First-principles data

compound; symmetry; lab value; theory; bulk modulus B [GPa]
HoRu2Ge2; I4/mmm; -; GGA-PBE; 138
Th3C; Immm; -; r²SCAN; 58
B2 NiAl; Pm-3m; bulk modulus = 158 GPa; GGA-PBE; 161
FeNiAs2; Pmma; -; r²SCAN; 114
Tl4InS3; I4/m; -; r2SCAN+rVV10; 26
RaHfO3; Pm-3m; -; r²SCAN; 168
SrC6; R-3m; -; r²SCAN; 145
NaCaV2O6; C2/m; -; r²SCAN; 76